Calculated properties

GFN1-xTB (tight binding) run on rhombohedral Ga2Al5As5Sb2 in R3m, no. 160 (remark: without LO-TO splitting) finished: highest zone-center phonon = 357 cm-1
DFT-LDA run on CsCl-type CsBr in Pm-3m, at 3 GPa (remark: without LO-TO splitting) finished: highest zone-center phonon = 107 cm-1 [measured: CsBr (Pm-3m) at ambient pressure: highest zone-centre phonon = 76.39 cm⁻¹ (measured phonon dispersion)]
PET-OMat-S (machine-learned potential) run on orthorhombic Ti3VSi8 in Amm2, no. 38 (remark: without LO-TO splitting) finished: highest zone-center phonon = 455 cm-1
PBE+D3(BJ) run on 1T-SnSe2 in P-3m1 (remark: without LO-TO splitting) finished: highest zone-center phonon = 240 cm-1
MACE-MPA-0 (machine-learned potential) run on rhombohedral La2PtSnO6 in R-3, no. 148 (remark: without LO-TO splitting) finished: highest zone-center phonon = 526 cm-1
PET-OMAD-S (machine-learned potential) run on orthorhombic MgHf2Nb in Pmm2, no. 25 (remark: without LO-TO splitting) finished: highest zone-center phonon = 277 cm-1
MACE-MPA-0 (machine-learned potential) run on SnSeTe, two-dimensional (2D) nanosheet, +3.6% in-plane biaxial strain (remark: without LO-TO splitting) finished: highest zone-center phonon = 183 cm-1
GGA-PBE run on hexagonal KSr2AsI2 in P-6m2, no. 187, fixed RbSr2AsI2 cell (remark: without LO-TO splitting) finished: highest zone-center phonon = 166 cm-1
GGA-PBEsol run on orthorhombic GaAl2N3 in Cmc21, no. 36, (001) biaxial strain, ε = -2.4% (remark: without LO-TO splitting) finished: highest zone-center phonon = 821 cm-1
GGA-PBE run on chalcopyrite copper indium diselenide in I-42d, no. 122, uniaxial strain ε = -2% along [001] (remark: without LO-TO splitting) finished: highest zone-center phonon = 197 cm-1 [measured: unstrained CuInSe2 (I-42d): highest zone-centre phonon = 212 cm⁻¹ (unpolarised far-infrared reflectivity)]
GGA-PBEsol run on wurtzite gallium antimonide in P63mc, no. 186, (0001) biaxial strain, ε = +0.5% (remark: without LO-TO splitting) finished: highest zone-center phonon = 218 cm-1 [measured: unstrained GaSb (zinc blende, F-43m): highest zone-centre phonon = 225.6 cm⁻¹ (Raman scattering)]
r²SCAN run on tetragonal NbWAl6 in P4/mmm, no. 123, under an applied pressure of 8 GPa (remark: without LO-TO splitting) finished: highest zone-center phonon = 410 cm-1